DFT results

potassium tetratitanate (space group C2/m) / DD-r²SCANH / calculated band gap: 5.80 eV; vs measured: band gap 3.54 eV (optical absorption edge)
NaInSi2O6 clinopyroxene / DFT-HSE06 / calculated band gap: 5.59 eV
Ti3SnO8 (space group P2/m) / DD-r²SCANH with spin-orbit coupling / calculated band gap: 3.72 eV
CaAgO2 (space group C2/m) / HSEsol / calculated band gap: 1.16 eV